DFT results

crystal  symmetry  case  observed  method  remark  result
orthorhombic Au₃Ag₂  Immm  (001) slab, 14.3 Å thick  -  PBE  doubtful: it includes the strain energy of another functional's geometry  surface energy per unit area 1.05 J/m2
tetragonal V₂ZnAl  P4/mmm  -  -  PBEsol  -  average volume per atom 13.5 Å³ per atom
rhombohedral ordered Mg₀.₅Zn₀.₅Se  R3m  (11-20) slab, 8.2 Å thick  -  PBEsol+D3  -  ionization potential (IP) 6.02 eV
monoclinic ordered In₀.₈Ga₀.₂P₀.₆As₀.₄  Cm  Ga_P⁰ (site 2 of 3), relative to the pure elements, supercell of 30 atoms  -  PBEsol  -  E_form 2.08 eV
SnGeSeTe  R3m  (11-20) surface, 19.1 Å film  -  PBE  -  calculated minimum vertical band gap 0.516 eV
rhombohedral ZnGeN₂ (zinc germanium nitride)  R3m  (11-20) slab, 4.8 Å thick  bulk ZnGeN2 (Pna21): band gap 3.4 eV (photoluminescence)  LDA  -  calculated band gap 0.60 eV
rutile HfO2  P42/mnm  (001) surface, 19.4 Å film  HfO2 (phase not stated): electron affinity 2.7 eV  vdW-DF-cx  -  electron affinity 2.35 eV
Sb8Se6TeS5  -  sheet  -  HSE06  doubtful: a label or description may not fit the structure that was computed  calculated band gap 1.10 eV
hexagonal MgSnN₂ (magnesium tin nitride)  P-6m2  (11-20) slab, 7.5 Å thick  -  LDA  doubtful  electronic DOS in a window of about ±0.2 eV centered on the Fermi energy 0.063 states/eV per atom
Hg5Se4Te  I-4m2  -  -  Stillinger-Weber (force field)  -  lowest zone-center optical phonon frequency (negative if imaginary) 33.04 cm-1
orthorhombic V₂B₃  Cmcm  (001) slab, 8.9 Å thick  -  r2SCAN  -  workfunction 4.73 eV
Heusler CrFe₂Al  -  -  -  MACE-MPA-0 (machine-learned potential)  -  average volume per atom 11.8 Å³ per atom
cubic LuCu₅  -  Fe_Cu (16-fold site), 1 out of 20  -  PBEsol  doubtful: it includes the strain energy of another functional's geometry  energy of substitution 1.18 eV
hexagonal CsMgCl₃ (cesium magnesium chloride)  P6₃/mmc  (10-10) slab, 12.5 Å thick  -  LDA  -  surface energy per unit area 0.20 J/m2
trigonal ordered Cd₀.₅Hg₀.₅S₀.₅Te₀.₅  P3m1  (11-20) slab, 6.6 Å thick  -  PBE  -  ionization potential (IP) 5.54 eV
N-phase sodium niobate  -  (11-20) slab, 8.2 Å thick  bulk NaNbO3 (Pbcm): smallest direct gap 4.45 eV (295 K, spectroscopic ellipsometry)  LDA  -  calculated minimum vertical band gap 2.781 eV
marcasite-type chromium diantimonide  -  -  ordered moment 1.94 μB (for Cr, by neutron diffraction)  PBEsol  not the ground state; doubtful: it relaxed to a cell whose proportions differ from the given one's by over 8%  electronic DOS in a window of about ±0.2 eV centered on the Fermi energy 0.550 states/eV per atom; spin polarization near EF -92.52 %; largest on-site spin moment 2.053 μB
rhombohedral ordered Hf₀.₅Zr₀.₅NCl  R3m  -  -  PBE+D3(BJ)  -  unit-cell edge length a 3.582 Å; c-axis lattice parameter 27.55 Å; crystallographic density Dx 5.998 g/cc; mean distance to the closest neighbouring atom 2.325 Å; avg. interlayer spacing 9.182 Å
rhombohedral ordered In₁.₅Al₀.₅O₃  R3  Cd_In (site 1 of 3), 1 out of 12  -  PW91  doubtful: it includes the strain energy of another functional's geometry  energy of substitution 2.57 eV
tetragonal ordered LiZn₀.₅Cd₀.₅P  P-4m2  -  -  PBE  -  average volume per atom 17.5 Å³ per atom
trigonal LiTi₃S₆  P-3m1  Sn_Ti (site 2 of 2), 1 out of 9  -  MACE-MPA-0 (machine-learned potential)  doubtful: it includes the strain energy of another functional's geometry  energy of substitution 3.29 eV
trigonal LaCl₃ (lanthanum chloride)  P-3  Br_Cl, 1 out of 18  undoped LaCl3 (P63/m): band gap 7.0 eV  HSE06  -  calculated widest band gap in the vicinity of the Fermi level 5.555 eV; calculated electronic gap between occupied and empty levels 5.555 eV
tetragonal AgTe₂Se  I4/mmm  (100) slab, 11.7 Å thick  -  PBE  -  mean distance to the closest neighbouring atom 2.840 Å; film thickness (nucleus to nucleus) 9.650 Å; minimum interatomic distance 2.768 Å
rutile nickel fluoride  P4₂/mnm  Hᵢ⁰, 24-atom simulation cell  -  PBEsol  doubtful  total magnetization of the cell 0.432 μB; largest on-site spin moment 1.561 μB
Al2InGa3Sb6  Cm  -  -  PET-MAD-S 1.6+D3(BJ) (machine-learned potential)  -  average volume per atom 29.6 Å³ per atom
CaF2-type platinum dialuminide  -  (110) slab, 10.5 Å thick  bulk PtAl2 (Fm-3m): band gap 0 eV (a metal, no gap)  PBE  -  calculated band gap 0.00 eV
In2PAs  R3m  neutral P-on-In antisite (next to 3 As and 1 P), 28-atom cell, from the pure elements  -  PBE  -  E_form 2.03 eV
Sn3SeTe2  P-3m1  (11-20) surface, 8.7 Å film  -  PBEsol  -  calculated band gap 0.44 eV
orthorhombic TaTi₃Si₄  Pmmm  V_Ti⁰ (site 3 of 3), 32-atom simulation cell  -  PBEsol  -  electronic DOS in a window of about ±0.4 eV centered on the Fermi energy 0.599 states/eV per atom
W  Im-3m  (110) surface, 6.7 Å film  -  BLYP+SOC  -  electronic DOS in a window of about ±0.2 eV centered on the Fermi energy 0.897 states/eV per atom
orthorhombic TaWSi₄  Cmmm  (010) slab, 8.0 Å thick  -  PW91  doubtful: it includes the strain energy of another functional's geometry  surface energy per unit area 2.09 J/m2
hexagonal ordered InTe₀.₅Se₀.₅  P6₃mc  sheet, 1 ML  -  rev-vdW-DF2  -  mh* (harmonic average over directions) 0.222 m0